Calculated properties

spinel Si3N4, -1% biaxial strain parallel to (001) by GFN1-xTB (tight binding) -> volume 8.9 Å³/atom; vs measured: unstrained Si3N4 (P63/m): volume 10.39 Å³/atom (150 K, diffraction)
Mo2W5N7 in #187, 2 GPa by r²SCAN -> volume 10.2 Å³/atom
GaIn4PAs4 in #107, +2.25% biaxial strain parallel to (001) by PET-OMat-S (machine-learned potential) -> volume 23.4 Å³/atom
SrHfO3 in Imma by GGA-PBEsol -> volume 13.4 Å³/atom
Ti3HfO8 in #21, +0.75% axial strain in the [100] direction by SevenNet-l3i5 (machine-learned potential) -> volume 12.4 Å³/atom
WTa in #65 by PET-OMAD-S (machine-learned potential) -> volume 16.5 Å³/atom
HfSiC2 in #186 by GGA-PBE -> volume 13.1 Å³/atom
Hf2CP in R-3m by GGA-PBE -> volume 15.1 Å³/atom
NdZnSbO in P4/nmm by DFT-LDA -> volume 19.1 Å³/atom
IrTaO4 in #14 by MACE-MPA-0 (machine-learned potential) -> volume 10.6 Å³/atom
ZrHfSiGe in #6, +2% biaxial strain parallel to (001) by r²SCAN -> volume 18.2 Å³/atom
SnAuLu in #186, 1.5 GPa by MACE-MPA-0 (machine-learned potential) -> volume 22.6 Å³/atom; vs measured: SnAuLu (F-43m) at ambient pressure: volume 23.58 Å³/atom (diffraction)
TaErC2 in #166 by SevenNet-0 (machine-learned potential) -> volume 13.1 Å³/atom
half-Heusler TiPtGe in F-43m by GGA-PBE -> volume 17.9 Å³/atom
Ti2TaMo3 in Cmmm, +2% biaxial strain in the (001) plane by GGA-PBEsol -> volume 16.0 Å³/atom
W3PtS2Se6 in P3m1 by PBE+D3(BJ) -> volume 19.4 Å³/atom